First-principles data

CsMnI3 (space group Pm-3m) by hybrid DFT (HSE06) (remark: doubtful) -> hole conductivity effective mass (directional harmonic mean) 0.782 m_e
Hf2FeCoNi2GaAl (space group Pmm2) by DFT (PBEsol) -> formation enthalpy -0.5 eV atom⁻¹
β-tungsten monoboride, -1.6% uniaxial strain along [010] by DFT (PBEsol) -> average volume per atom 10 Å³ per atom; vs observed: unstrained WB (I41/amd): volume = 10.27 Å³/atom (diffraction)
AgZn2GaS4 (space group Fmm2) by DFT (r2SCAN) -> calculated VBM–CBM gap 2.0 eV